{"formula": "cristobalite-type BAsO4", "xc": "a model fitted to full electron-phonon transport (PBEsol, on bands fitted to HSE06's)", "maximum n-type power factor (direction-averaged, from a model fitted to full matrix elements) [μW/(cm K²)]": 4.8}
{"formula": "rhombohedral PrZnPO", "xc": "HSE06", "remark": "4f levels left out", "theoretical band gap Eg [eV]": 2.01}
{"formula": "BiIn4Te3", "sg": "I4/mmm", "xc": "Meep, on r2SCAN", "wire-grid polarizer extinction ratio at 193 nm [dB]": 13.3, "wire grid polarizer transmission (193 nm) [%]": 26}
{"formula": "LuZnPO", "sg": "R-3m", "xc": "perturbation theory (r2SCAN)", "clamped-ion permittivity ε∞ used for AMSET transport calculations": 7.8}
{"formula": "sphalerite-type CdTe", "xc": "r2SCAN+rVV10", "a-axis lattice thermal conductivity at 300 K (r2SCAN, phonon BTE) [W m⁻¹ K⁻¹]": 5.51, "κL along b at 300 K (r2SCAN, phonon BTE) [W m⁻¹ K⁻¹]": 5.51, "c-axis phonon thermal conductivity κph at T = 300 K (Boltzmann transport equation, r²SCAN meta-GGA) [W m⁻¹ K⁻¹]": 5.51, "κ-weighted median phonon MFP (r2SCAN, BTE, 300 K) [nm]": 155.0, "isotope-pure κph at T = 300 K, averaged over directions (BTE, r2SCAN) [W m⁻¹ K⁻¹]": 5.65, "four-phonon (4ph) share of scattering among the phonons responsible for heat transport at 300 K from the Peierls–Boltzmann equation in r2SCAN [%]": 36.0, "measured": "thermal conductivity = 6.28 W/(m K), thermal conductivity = 7.5 W/(m K) (300 K)"}
{"formula": "Mn2Ge", "sg": "P63/mmc", "case": "(11-20) surface plane", "xc": "r2SCAN", "work function φ [eV]": 4.27}
{"formula": "Nb4InC2As", "sg": "P-6m2", "xc": "r2SCAN", "D_calc [g/cm^3]": 8.02, "decomposition energy ΔEd (compound minus competing phases) [meV/atom]": 12, "cohesion energy [eV/atom]": 6.40, "electronic density of states at the Fermi level N(EF) [per eV per atom]": 0.42}
{"formula": "Li2NiGa", "sg": "F-43m", "case": "(331) surface plane, NSP calculation", "xc": "r2SCAN", "surface energy per unit area [J/m^2]": 0.98}
{"formula": "C4H7AsO2S2", "sg": "Fdd2", "xc": "r2SCAN+rVV10", "theoretical band gap Eg [eV]": 3.55}
{"formula": "Ca2FeAlPO3", "sg": "P4/nmm", "xc": "r2SCAN+U, with PBEsol+U's ε∞", "frequency of the highest optical mode at the Γ point (LO–TO splitting included) [cm^-1]": 805}
{"formula": "Ti3Ni4Zn", "sg": "R-3m", "case": "(0001) surface plane", "xc": "r2SCAN", "surface energy per unit area [J/m^2]": 1.83}
{"formula": "Cd4SiSe6", "sg": "Cc", "xc": "strained cells' levels (r2SCAN, without spin-orbit coupling)", "deformation potential constant for holes [eV]": 1.4}
{"formula": "CdMnSn2O6", "sg": "R3", "xc": "r2SCAN", "largest atomic magnetic moment [μB]": 4.18, "μ0M [T]": 0.00, "energy by which FM order is favored over the best competing order [meV per magnetic atom]": -3}
{"formula": "α-VO(SO4)", "xc": "r2SCAN+U", "bulk modulus K [GPa]": 51}
{"formula": "Al2Sn2O7", "sg": "C2/c", "xc": "HSE06", "formation energy per atom [eV/atom]": -2.22}
{"formula": "wurtzite AlSb", "sg": "P63mc", "xc": "DD-RSH-CAM with spin-orbit coupling", "theoretical Eg^dir − Eg (DD-RSH-CAM) [eV]": 0.00}
{"formula": "YCoGe2", "sg": "Cmcm", "xc": "r2SCAN", "shear modulus of elasticity [GPa]": 45, "Young's modulus of elasticity [GPa]": 120}
{"formula": "wurtzite-stannite Cu2CdGeS4", "sg": "Pmn21", "xc": "r2SCAN", "remark": "without LO-TO splitting", "highest optical phonon frequency at Γ [cm^-1]": 387, "measured": "highest zone-centre phonon = 388 cm⁻¹ (powder, 295 K, micro-Raman)"}
{"formula": "ZnMnSnO4", "sg": "P4122", "xc": "r2SCAN, Reuss's bound at 300 K", "r2SCAN-calculated K_Reuss at 300 K [GPa]": 148.8}
{"formula": "Pd13Te2", "sg": "C2/m", "case": "(131) surface plane", "xc": "r2SCAN", "surface energy per unit area [J/m^2]": 1.19}
{"formula": "Sr3Se2S", "sg": "Cc", "case": "temperature: 300, grain: 20, mass of: Sr, mass: 24.3", "xc": "Boltzmann equation in r2SCAN+rVV10, with Sr's mass set to 24.3", "orientation-averaged phonon thermal conductivity at 300 K from the Boltzmann transport equation using r²SCAN and a modified mass for one element [W m⁻¹ K⁻¹]": 2.24, "r2SCAN Boltzmann-transport lattice thermal conductivity κl along the best-conducting direction at 300 K after mass substitution on one element [W m⁻¹ K⁻¹]": 2.39, "κ_lat along the lowest-conductivity axis (T = 300 K, BTE, r²SCAN, mass of one atomic species changed) [W m⁻¹ K⁻¹]": 2.05, "κL,max/κL,min at 300 K (r²SCAN, BTE, mass of one element modified)": 1.17, "orientationally averaged lattice thermal conductivity κl at 300 K with monoisotopic elements and mass substitution on one species (Peierls–Boltzmann equation, r2SCAN) [W m⁻¹ K⁻¹]": 2.26, "mean phonon Γ/ω at 300 K (r2SCAN BTE, atomic mass of one species altered) [%]": 1.92}
{"formula": "weberite-type La3TaO7", "sg": "Cmcm", "xc": "r2SCAN", "cell volume per atom [Å^3/atom]": 15.0}
{"formula": "perovskite SrCeO3", "case": "(101) surface plane", "xc": "r2SCAN", "surface energy per unit area [J/m^2]": 0.95}
{"formula": "Zr6PdZn", "sg": "I4/mmm", "xc": "anisotropic Eliashberg theory in r2SCAN", "r2SCAN superconducting critical temperature from the anisotropic Eliashberg equations with any spin–orbit coupling (SOC) correction applied [K]": 0.8}
{"formula": "BiScO4", "sg": "P2/c", "xc": "r2SCAN+rVV10", "a-axis lattice thermal conductivity at 300 K (r2SCAN, phonon BTE) [W m⁻¹ K⁻¹]": 11.87, "κL along b at 300 K (r2SCAN, phonon BTE) [W m⁻¹ K⁻¹]": 10.23, "c-axis phonon thermal conductivity κph at T = 300 K (Boltzmann transport equation, r²SCAN meta-GGA) [W m⁻¹ K⁻¹]": 12.56, "κ-weighted median phonon MFP (r2SCAN, BTE, 300 K) [nm]": 81.6, "isotope-pure κph at T = 300 K, averaged over directions (BTE, r2SCAN) [W m⁻¹ K⁻¹]": 11.56, "four-phonon (4ph) share of scattering among the phonons responsible for heat transport at 300 K from the Peierls–Boltzmann equation in r2SCAN [%]": 3.0}
{"formula": "Sr5Si2N6", "sg": "C2/c", "case": "(11-2) surface plane", "xc": "r2SCAN", "surface energy per unit area [J/m^2]": 0.91}
{"formula": "Ta2SbS10", "sg": "P21212", "xc": "r2SCAN+D4", "cell volume per atom [Å^3/atom]": 28.1}
{"formula": "Y2Ni3Rh", "sg": "R-3m", "xc": "G0W0@r2SCAN", "inelastic lifetime τ of 2 eV electrons in the G0W0 approximation [fs]": 6.8, "electron IMFP at 2 eV (G0W0) [nm]": 1.6, "electron IMFP at 5 eV (G0W0) [nm]": 0.7, "quasihole lifetime at 2 eV from one-shot GW [fs]": 2.8, "G0W0 hole inelastic mean free path at 2 eV [nm]": 0.5}
{"formula": "wallisite TlPbCuAs2S5", "case": "(112) surface plane", "xc": "r2SCAN+rVV10", "surface energy per unit area [J/m^2]": 0.37}
{"formula": "MgHg4Se5", "sg": "I-4", "case": "(132) surface", "xc": "r2SCAN+rVV10", "surface energy per unit area [J/m^2]": 0.36}
{"formula": "TiO2-II", "sg": "Pbcn", "xc": "r2SCAN, Reuss's bound at 300 K", "r2SCAN-calculated K_Reuss at 300 K [GPa]": 219.3, "measured": "bulk modulus = 206 GPa (quasi-hydrostatic compression in a laser-heated diamond anvil cell)"}
{"formula": "HfTa3C2", "sg": "P-3m1", "xc": "r2SCAN, with independent particles", "imaginary refractive index k of the film at 365 nm": 2.36, "real part of the film's complex refractive index at 365 nm": 3.01}